the InGa₂Al₂As₅ (112̄0) surface (space group #160) (8.2 Å thick film) was studied in PBE, where its theoretical smallest direct gap equals 1.258 eV.

A sheet of BiSbSe3 (space group R3m) (3 layers) was studied in r2SCAN, where its theoretical smallest direct gap equals 0.533 eV.

the Ga₃Al₂P₄As (010) surface (space group #8) (7.8 Å thick film) was studied in HSE06@PBE, where its theoretical smallest direct gap equals 2.238 eV.

Within r²SCAN+D3(BJ), the magnesium germanium nitride (112̄0) surface (space group #160) (4.8 Å thick film) is found to have a theoretical smallest direct gap of 1.055 eV. As measured, MgGeN2 (Pna21) has a band gap of 4.28 eV (film, optical transmittance).